Computed values

We ran GGA-PBEsol on NbCoSi (space group F-43m) and found that its directional harmonic mean hole mass ⟨1/mh*⟩⁻¹ is 0.549 m0, its G_Hill is 115.0 GPa, its E_Hill is 291.7 GPa, its C11 is 363.7 GPa and its C12 is 132.4 GPa.

When Ga2O3 (space group Pbcn) (-1% biaxial strain in the (100) plane) is calculated with r²SCAN, the static k value is 16.1. Measurements on unstrained Ga2O3 (β, monoclinic, C2/m) find a static permittivity of 10.

We ran evGW@r²SCAN on B20 RuGe (space group P213) (remark: doubtful) and found that its computed direct gap Eg,dir is 0.461 eV. Measurements on RuGe (P213) find a band gap of 0.15 eV (B20 cubic, ceramic, electrical resistivity).

We ran r²SCAN on HgAg2GeS4 (space group I-4) and found that its volume per atom is 23.2 Å^3/atom.

When Rb3K2I5 (space group Immm) is calculated with SevenNet-l3i5+D3(BJ) (machine-learned potential), the volume per atom is 45.1 Å^3/atom.

When Sc5InN6 (space group Pmmm) is calculated with BLYP, the computed direct gap Eg,dir is 0.569 eV.

We ran HSE06 on Al3V2 (space group C2/m) ([001] axis strained uniaxially by -2%) and found that its volume per atom is 14.1 Å^3/atom.

We ran HSE06 on AlRh7 (space group Fm-3m) and found that its DOS within ~0.2 eV of EF is 0.822 states/eV per atom.

We ran GGA-PBEsol on RuWO5 (space group Amm2) and found that its Debye temperature derived from elastic moduli is 528.8 K.

We ran PET-MAD-S 1.6+D3(BJ) (machine-learned potential) on Te2Se (space group R3m) (under an applied pressure of 0.5 GPa) (remark: without LO-TO splitting) and found that its highest optical phonon frequency at Γ is 222 cm^-1.

When IrInS (space group Pmn21) is calculated with TASK, the directional harmonic mean hole mass ⟨1/mh*⟩⁻¹ is 0.541 m0.

We ran GGA-PBEsol on Nb2GaLuO8 (space group Cm) and found that its lowest zone-centre optic mode frequency (negative when imaginary) is 76.71 cm^-1, its mean electronic dielectric constant ε∞ is 4.579 and its mean long-wavelength refractive index is 2.140.